Q: What does hybrid DFT (HSE06) give for SrLa2O4 (Fd-3m, #227)?
A: The theoretical electronic band gap is 5.16 eV.

Task: estimate the hybrid DFT (HSE06) result for BaSbO2I (Cmcm, #63).
Answer: theoretical electronic band gap 3.56 eV

Q: What does rev-vdW-DF2 give for InAsSe3 (Cmc21, #36)?
A: The theoretical electronic band gap is 0.64 eV.

Task: estimate the r²SCAN+rVV10 result for Ga4SnSb2Te (I-42m, #121).
Answer: theoretical electronic band gap 0.46 eV

Q: What does DFT (r2SCAN) give for LaOsSi2 (P21/m, #11)?
A: The theoretical electronic band gap is 0.00 eV.

Q: What does DD-RSH-CAM with spin-orbit coupling give for Ba2SeO5 (I4mm, #107)?
A: The theoretical electronic band gap is 6.03 eV.

Q: What does DFT (r2SCAN) give for MnAlB4 (P6/mmm, #191)?
A: The theoretical electronic band gap is 0.00 eV.

Q: What does hybrid DFT (HSE06) give for clinoenstatite (magnesium metasilicate) (P21/c, #14)?
A: The theoretical electronic band gap is 6.39 eV.
In experiments on MgSiO3 (enstatite, Pbca), the band gap is 8.8 eV (300 K, normal-incidence specular reflectance).

Q: What does r²SCAN+U give for ZnFeO(PO4) (Cc, #9)?
A: The theoretical electronic band gap is 2.51 eV.

Q: What does hybrid DFT (HSE06) give for Ca10(PO4)6Se (P-3, #147)?
A: The theoretical electronic band gap is 4.97 eV.

Task: estimate the evGW0 result for Zn5Se4S (I-4).
Answer: theoretical electronic band gap 3.08 eV
When ZnS0.2Se0.8 (P63mc) is measured, the band gap is 2.84 eV (nanostructure, UV-vis absorption edge).

Task: estimate the an optimally tuned hybrid with spin-orbit coupling result for CdAsP (I212121, #24).
Answer: theoretical electronic band gap 1.18 eV